Mo1 Pt3 Ru3 Ta1 in P-6m2 by optB86b-vdW → DOS near EF (about ±0.4 eV) 0.635 states/eV per atom
Cu3Au-type HfIr3 by hybrid DFT (HSE06) (remark: doubtful) → DOS near EF (about ±0.4 eV) 0.500 states/eV per atom
PtPd3Bi8 in R-3, Ge substituting for Bi (next to 1 Bi and 3 Pd), 1 in 16 by r²SCAN+SOC → DOS near EF (about ±0.4 eV) 0.461 states/eV per atom
FeCoPd2P2 in P-4m2, Li substituting for Pd, 1 in 8 by DFT (r2SCAN) → DOS near EF (about ±0.4 eV) 0.504 states/eV per atom
ordered Hf0.5Zr0.5NiGe2 in P4mm, yttrium substituting for zirconium, 1/4 substitution by DFT (PBEsol) → DOS near EF (about ±0.4 eV) 0.605 states/eV per atom
ordered TaW0.5Mo0.5P2 in P-6m2, neutral phosphorus vacancy (next to 3 Mo and 3 Ta), supercell of 32 atoms by DFT (r2SCAN) → DOS near EF (about ±0.4 eV) 0.465 states/eV per atom
Ga7 Pd1 Y2 in C222, hafnium substituting for yttrium, 1/6 substitution by DFT (r2SCAN) → DOS near EF (about ±0.4 eV) 0.304 states/eV per atom
Ba3 Mg1 Se8 Y3 in R-3m, phosphorus substituting for selenium (6-fold site), 1/16 substitution by OFR2 → DOS near EF (about ±0.4 eV) 0.170 states/eV per atom
C6 Ta3 Ti2 W1 in P-1, neutral tantalum vacancy (site 2 of 2), supercell of 24 atoms by hybrid DFT (HSE06) → DOS near EF (about ±0.4 eV) 0.212 states/eV per atom
HoNi4Au in F-43m, Lu substituting for Ho, 1 in 4 by DFT (r2SCAN) (remark: doubtful: the cells may be in different spin or electronic states, so their differences needn't come from the stated change) → DOS near EF (about ±0.4 eV) 1.267 states/eV per atom, spin polarization near EF -62.72 %, net spin magnetisation per cell 17.41 Bohr magnetons, largest local magnetic moment (spin contribution) 3.716 Bohr magnetons
Au4 Sc5 Zr1 in P4/mmm, silver substituting for gold (site 2 of 2), 1/16 substitution by OFR2 → DOS near EF (about ±0.4 eV) 0.899 states/eV per atom
Sr2Pd3ZnSi4 in P-4m2, As substituting for Si (site 2 of 3), 5% As by HISS → DOS near EF (about ±0.4 eV) 0.301 states/eV per atom
Ag1 Y4 in I4/m by HLE17 → DOS near EF (about ±0.4 eV) 1.428 states/eV per atom
Al2 Ti1 in P63/mmc, vanadium substituting for titanium, 1/12 substitution by hybrid DFT (HSE06) → DOS near EF (about ±0.4 eV) 0.270 states/eV per atom
FeB in I41/amd by DFT (r2SCAN) → DOS near EF (about ±0.4 eV) 0.546 states/eV per atom, spin polarization near EF -40.80 %, largest local magnetic moment (spin contribution) 1.671 Bohr magnetons [experimental value: FeB (Pnma): ordered moment = 1.1 μB (for Fe, 4 K, magnetisation)]
Mo15Co in Pm-3m, neutral Mo vacancy (site 2 of 4), 32-atom cell by DFT (r2SCAN) → DOS near EF (about ±0.4 eV) 0.739 states/eV per atom, spin polarization near EF 6.35 %, largest local magnetic moment (spin contribution) 1.834 Bohr magnetons
Ge2 S3 Sb1 in P-1, selenium substituting for antimony, 1/6 substitution by rVV10 → DOS near EF (about ±0.4 eV) 0.194 states/eV per atom
ordered NbWS3.5Te0.5 in P1 by rVV10 → DOS near EF (about ±0.4 eV) 0.513 states/eV per atom
Nb14 Pt1 Sn1 in Cmmm by DFT (PBEsol) → DOS near EF (about ±0.4 eV) 1.002 states/eV per atom, modulus of rigidity (Hill average) 52.49 GPa, Young's modulus E in the Hill approximation 144.1 GPa, Poisson's ratio (Voigt–Reuss–Hill average) 0.372
N1 Ti4 in Cmmm, oxygen substituting for nitrogen, 1/6 substitution by SOGGA → DOS near EF (about ±0.4 eV) 0.872 states/eV per atom
In3 Se4 in R-3m by DFT (r2SCAN) → DOS near EF (about ±0.4 eV) 0.192 states/eV per atom
C5 Hf1 Zr5 in P-1, neutral zirconium vacancy (site 3 of 3), supercell of 33 atoms by r²SCAN+SOC → DOS near EF (about ±0.4 eV) 0.269 states/eV per atom
C6 Mo2 Ti3 W1 in C2/m, neutral carbon vacancy (next to 1 Mo, 3 Ti and 2 W), supercell of 36 atoms by DFT (r2SCAN) → DOS near EF (about ±0.4 eV) 0.352 states/eV per atom
Ca1 Sr5 Zn6 in Cmmm by hybrid DFT (HSE06) → DOS near EF (about ±0.4 eV) 0.614 states/eV per atom